Simulation summary

Within TASK, zinc oxide in No. 156 ((0001) plane strained biaxially by +2.4%, remaining dimensions unchanged) is found to have a calculated smallest direct gap of 1.910 eV. Experimentally, unstrained ZnO (adamantine, P63mc) has a band gap of 3.3 eV (300 K).
Within r2SCAN, NaK$_2$AlF$_6$ in No. 225 is found to have a static dielectric constant of 6.1.
Within r2SCAN+D3(BJ), Ga$_2$Se$_2$S$_3$ in No. 12 is found to have a density of 4.106 g/cm³, a mean distance to the nearest neighbour of 2.357 Å, a lattice constant a of 12.21 Å, a lattice constant b of 3.625 Å, a lattice constant c of 8.851 Å and a β of the conventional cell of 125.7 °.
zirconium monotelluride in No. 187 was studied in PET-MAD-S 1.6 (machine-learned potential) (remark: without LO-TO splitting), where its highest zone-center phonon frequency equals 205 cm-1.
Within PBEsol, RbCsPdC$_2$ in No. 156 is found to have a lowest optical phonon at the zone centre (negative if imaginary) of 31.65 cm⁻¹, a mean electronic relative permittivity of 5.309 and a long-wavelength refractive index (mean over directions) of 2.304.
Within AM05, atokite (Pd$_3$Sn) (+3.6% biaxial strain parallel to (001)) is found to have a volume of 16.0 Å³/atom. Measurements on unstrained Pd3Sn (Pm-3m) find a volume of 15.61 Å³/atom (diffraction).
Within HSE06, CuZnInSe3 in Cm is found to have a mean electron effective mass of 0.10 m_e.
Within r2SCAN, La$_2$YO$_3$ in No. 164 is found to have a volume of 16.0 Å³/atom.
Within GFN1-xTB (tight binding), B2NAs in P-4m2 (+1.6% uniaxial strain along [001], other dimensions held) is found to have a calculated band gap of 2.09 eV.
YRu$_2$Ga$_3$ in No. 191 was studied in PBEsol, where its volume equals 16.7 Å³/atom.
ThO2 in Fm-3m was studied in HSE06, where its calculated smallest direct gap equals 6.261 eV. In the lab, it shows an optical gap of 6.0 eV (approximate value).
Mo$_2$AlNi in No. 65 was studied in r2SCAN+rVV10, where its net magnetic moment equals 0.10 μB/atom.
Within r2SCAN+rVV10, Re2SSeTe2 in R3m is found to have a net magnetic moment of 0.31 μB/atom.
InB4P5 in Imm2 was studied in PBEsol, where its transverse speed of sound in a polycrystal equals 4.720 km/s and its elastic Debye temperature equals 653.0 K.
Within r2SCAN, Al$_4$PAs$_3$ in No. 115 (+1% biaxial strain parallel to (001)) (remark: without LO-TO splitting) is found to have a highest zone-center phonon frequency of 430 cm-1.
BeHg$_4$Te$_5$ in No. 82 was studied in HSE06, where its volume equals 32.1 Å³/atom.
Within SevenNet-0 (machine-learned potential), In$_5$AlP$_6$ in No. 146 (remark: without LO-TO splitting) is found to have a highest zone-center phonon frequency of 355 cm-1.
iron monoboride in No. 63 was studied in HSE06, where its density of states within about 0.2 eV of the Fermi level equals 0.302 states/eV per atom, its spin polarisation near the Fermi level equals -13.95 % and its largest spin moment on one atom equals 2.839 μB. In the lab, FeB (Pnma) shows an ordered moment of 1.1 μB (for Fe, 4 K, magnetisation).
Within HSE06, V3IrRh2 in C2/m is found to have a formation energy of -0.52 eV/atom.
BaCa$_3$O$_4$ in No. 123 was studied in LDA, where its bulk modulus equals 106 GPa.
Within MACE-MPA-0 (machine-learned potential), CdSiPSb in No. 24 is found to have a volume of 26.1 Å³/atom.
Y$_5$LaN$_6$ in No. 12 was studied in PET-MAD-S 1.6 (machine-learned potential), where its lowest optical phonon at the zone centre (negative if imaginary) equals 112.9 cm⁻¹.
Within PET-OMAD-S (machine-learned potential), Zr3TiS8 in R-3m is found to have a volume of 21.5 Å³/atom.
Within PBEsol, ZnHgO2 in C2/c (-4.5% biaxial strain in the (001) plane, other dimensions held) (remark: doubtful) is found to have a static dielectric constant of 14.0.
Within r2SCAN, wurtzite-derived Zn$_3$MoN$_4$ ((001) plane strained biaxially by -3%, remaining dimensions unchanged) (remark: doubtful: two programs disagree under PBEsol) is found to have an energy relative to the unstrained cell of 27.02 meV/atom.
Within LDA, copper(II) selenide in No. 59 (with the lattice vectors of CuTe) is found to have a lowest optical phonon at the zone centre (negative if imaginary) of 79.77 cm⁻¹.
Within r2SCAN, BaPt$_4$In in No. 216 is found to have a lattice constant a of 7.797 Å, a density of 14.47 g/cm³ and a mean distance to the nearest neighbour of 2.902 Å.
Within LAK, MoNi$_4$ in No. 87 is found to have a density of states within about 0.4 eV of the Fermi level of 1.024 states/eV per atom.
Within PET-OMat-S (machine-learned potential), AlGa$_4$NPAs$_3$ in No. 8 is found to have a shear modulus (Hill average) of 46.97 GPa, a Young's modulus (Hill average) of 116.1 GPa, a highest zone-centre vibration of the computed cell of 533.7 cm⁻¹, an energy of mixing from Ga5NPAs3 and Al5NPAs3 in the Cm structure of 25.62 meV/atom, a Poisson's ratio (Hill average) of 0.235 and a Vickers hardness (empirical estimate) of 7.093 GPa.
Within HSE06, BaBi$_2$Se$_4$ in No. 166 (with the lattice vectors of BaBi$_2$S$_4$) is found to have a calculated smallest direct gap of 1.015 eV.
Within PBEsol, titanium monosilicide in No. 63 is found to have an electron-phonon coupling constant λ of 0.137 and an electrons' mean free path at 300 K of 16.46 nm.
Cs$_2$AlBr$_5$ in No. 123 was studied in PBEsol (remark: doubtful), where its hole mass (harmonic mean over directions) equals 1.134 m_e.